Simulation summary

Formula & Space group & System & Method & Remark & Result & lab value \\
\hline
CaSnO3 & R-3 & Ta substituting for Sn, 1 in 6 & r²SCAN+rVV10 & - & calculated max. energy gap near E$_{F}$ 3.273 eV; calculated energy gap between occupied and unoccupied states 0.000 eV & undoped CaSnO3 (R-3): band gap = 4.4 eV (powder, optical absorption) \\
BaTiS4 & C2/c & Zr substituting for Ti, 1 in 8 & HSE06 & - & calculated max. energy gap near E$_{F}$ 2.353 eV; calculated energy gap between occupied and unoccupied states 2.353 eV & - \\
In$_{5}$AlP$_{2}$As$_{4}$ & No. 156 & - & HSE06 & - & calculated max. energy gap near E$_{F}$ 0.872 eV; calculated energy gap between occupied and unoccupied states 0.872 eV & - \\
Cd$_{3}$HgS$_{3}$Se & No. 8 & Cu substitutional on Hg (Cu$_{\mathrm{Hg}}$), 1 in 4 & r²SCAN+D4 & doubtful: the moment doesn't fit the electron count, so bands are partly filled on this k-mesh & calculated max. energy gap near E$_{F}$ 0.719 eV; calculated energy gap between occupied and unoccupied states 0.000 eV & - \\
pyrochlore neodymium stannate & - & neutral missing O atom (v$_{\mathrm{O}}$) (next to 4 Nd), 44-atom cell & PBEsol & - & calculated max. energy gap near E$_{F}$ 0.214 eV; calculated energy gap between occupied and unoccupied states 0.000 eV & undoped Nd2Sn2O7 (pyrochlore, Fd-3m): band gap = 3.5 eV \\
lithium indium selenide & No. 141 & Te substitutional on Se (Te$_{\mathrm{Se}}$), 1 in 16 & optPBE-vdW & - & calculated max. energy gap near E$_{F}$ 0.234 eV; calculated energy gap between occupied and unoccupied states 0.234 eV & undoped LiInSe2 (Pna21): band gap = 2.83 eV (298 K) \\
LaOH & No. 166 & neutral missing La atom (v$_{\mathrm{La}}$), 24-atom cell & PBEsol & - & calculated max. energy gap near E$_{F}$ 0.750 eV; calculated energy gap between occupied and unoccupied states 0.000 eV & - \\
La$_{2}$ScTaO$_{7}$ & No. 74 & Cd substitutional on Sc (Cd$_{\mathrm{Sc}}$), 1 in 4 & DD-r²SCANH & - & calculated max. energy gap near E$_{F}$ 3.922 eV; calculated energy gap between occupied and unoccupied states 1.387 eV; M$_{tot}$ per cell 1 Bohr magnetons; maximum local spin moment 0.324 Bohr magnetons & - \\
kyanite (Al$_{2}$SiO$_{5}$) & No. 2 & Sn substitutional on Si (Sn$_{\mathrm{Si}}$) (site 2 of 2), 1 in 4 & r²SCANh & - & calculated max. energy gap near E$_{F}$ 5.791 eV; calculated energy gap between occupied and unoccupied states 5.791 eV & undoped Al2SiO5 (kyanite, P-1): band gap = 9.4 eV (300 K, normal-incidence specular reflectance) \\
PdSe2 & P21/c & Te substituting for Se, 12.5% Te & DD-RSH-CAM & - & calculated max. energy gap near E$_{F}$ 0.953 eV; calculated energy gap between occupied and unoccupied states 0.953 eV & undoped PdSe2 (Pbca): band gap = 0.4 eV (thermal gap) \\
K$_{3}$TaSe$_{2}$Po$_{2}$ & No. 42 & - & HSE06 & - & calculated max. energy gap near E$_{F}$ 1.986 eV; calculated energy gap between occupied and unoccupied states 1.986 eV & - \\
Na$_{3}$TeH & No. 194 & P substitutional on Te (P$_{\mathrm{Te}}$), 1 in 6 & RS-DDH & doubtful: the run may have ended in a false, metastable or unconverged electronic or spin state & calculated max. energy gap near E$_{F}$ 2.265 eV; calculated energy gap between occupied and unoccupied states 0.000 eV & - \\
LiAgBi$_{2}$Se$_{4}$ & No. 10 & neutral Ag on the Li site (Ag$_{\mathrm{Li}}$), 32-atom cell & r2SCAN & - & calculated max. energy gap near E$_{F}$ 0.588 eV; calculated energy gap between occupied and unoccupied states 0.588 eV & - \\
delafossite YCuO2 & R-3m & Si substituting for O, 3.12% Si & r²SCAN+rVV10 & - & calculated max. energy gap near E$_{F}$ 1.174 eV; calculated energy gap between occupied and unoccupied states 1.174 eV & undoped YCuO2 (phase not stated): optical gap = 3.5 eV \\
NaSrLaF$_{6}$ & No. 143 & - & PBEsol0 & - & calculated max. energy gap near E$_{F}$ 10.17 eV; calculated energy gap between occupied and unoccupied states 10.17 eV & - \\
In$_{4}$Ga$_{2}$P$_{3}$As$_{3}$ & No. 115 & - & HSEsol & - & calculated max. energy gap near E$_{F}$ 0.941 eV; calculated energy gap between occupied and unoccupied states 0.941 eV & - \\